DFT results

Q: What does r²SCAN give for Sc6SbO12 [R-3]?
A: The ΔH_f is -3.31 eV atom⁻¹.

Task: estimate the r²SCAN result for AlB8 [P21/c, monoclinic].
Answer: volume 7.9 Å3/atom

Q: What does r2SCAN+rVV10 give for Ru2BiO5 [P4/mmm, tetragonal]?
A: The magnetic moment is 0.00 μB/atom.

Q: What does HSE06 give for HfNpPa2Bi2O12 [C2/m, monoclinic]?
A: The calculated energy gap is 3.44 eV.

Q: What does r²SCAN give for GeW2O7 [P-1, triclinic]?
A: The calculated density is 6.88 g/cm^3, the E_hull (compound itself excluded from the hull) is 53 meV per atom, the E_coh is 6.06 eV atom⁻¹ and the density of states at the Fermi energy is 0.10 per eV per atom.

Task: estimate the r²SCAN result for the MoWB(001) surface [P4/mbm, tetragonal].
Answer: surface energy 3.04 J m-2

Task: estimate the r²SCAN result for RuIn2BaO6 [R3, rhombohedral].
Answer: calculated density 7.07 g/cm^3, E_hull (compound itself excluded from the hull) 68 meV per atom, E_coh 4.90 eV atom⁻¹ and density of states at the Fermi energy 0.16 per eV per atom

Task: estimate the r2SCAN+U result for RuFeMn2O6 [R3, rhombohedral].
Answer: maximum local magnetic moment 3.93 Bohr magnetons and magnetic polarization J 0.22 T

Q: What does r2SCAN+rVV10 give for MgGaAt5 [P-3m1] (remark: without spin-orbit coupling)?
A: The calculated energy gap is 0.00 eV.

Task: estimate the r2SCAN+rVV10 result for CmPS3 [I-42m, tetragonal].
Answer: maximum local magnetic moment 6.65 Bohr magnetons, magnetic polarization J 0.00 T and energy change from FM to the most stable non-FM ordering -6 meV per magnetic atom

Task: estimate the r2SCAN+rVV10 result for CaSnC2O6 [P21, monoclinic].
Answer: calculated density 3.58 g/cm^3, E_hull (compound itself excluded from the hull) 94 meV per atom and E_coh 5.76 eV atom⁻¹

Task: estimate the HSEsol result for BaAgAs [P-6m2].
Answer: magnetic moment 0.00 μB/atom

Task: estimate the r2SCAN+U result for Sr3Co2O6 [C2/m].
Answer: B_0 115 GPa

Task: estimate the r2SCAN+U result for MnLaF6 [P42/m, tetragonal].
Answer: magnetic moment 0.00 μB/atom

Q: What does r²SCAN give for CoFe2Mn2 [R3m, rhombohedral]?
A: The volume is 12.7 Å3/atom.

Task: estimate the r²SCAN result for Au2Ti [Immm, orthorhombic].
Answer: volume 16.9 Å3/atom
Experiment gives Au2Ti (I4/mmm) a volume of 16.74 Å³/atom (diffraction).

Q: What does PBEsol give for the Pd4CoBa(11-22) surface [P-6m2, hexagonal]?
A: The electron work function is 4.03 eV.

Task: estimate the r²SCAN result for Nb8LaO14 [Pbam, orthorhombic].
Answer: calculated density 6.51 g/cm^3, E_hull (compound itself excluded from the hull) 14 meV per atom, E_coh 6.92 eV atom⁻¹ and density of states at the Fermi energy 0.16 per eV per atom

Task: estimate the r²SCAN result for Ga4Fe8WV3 [Pm-3m, cubic].
Answer: ΔH_f -0.12 eV atom⁻¹

Task: estimate the r2SCAN+rVV10 result for La2CoTiS5 [P21/m].
Answer: volume 20.1 Å3/atom

Q: What does r2SCAN+rVV10 give for HfGaF7 [Cmmm, orthorhombic]?
A: The calculated density is 5.87 g/cm^3, the E_hull (compound itself excluded from the hull) is 148 meV per atom and the E_coh is 5.22 eV atom⁻¹.

Task: estimate the r²SCAN result for Co2YLuC2 [P42/mcm, tetragonal].
Answer: calculated density 7.61 g/cm^3, E_hull (compound itself excluded from the hull) 3 meV per atom, E_coh 5.90 eV atom⁻¹ and density of states at the Fermi energy 0.28 per eV per atom

Task: estimate the r2SCAN+U result for the (11-23) surface of ZnMn6O7 [R3] (remark: may be polar).
Answer: surface energy 1.34 J m-2

Q: What does r²SCAN give for Sc2NbO5 [P21/c]?
A: The E_hull (compound itself excluded from the hull) is 85 meV per atom and the E_coh is 6.98 eV atom⁻¹.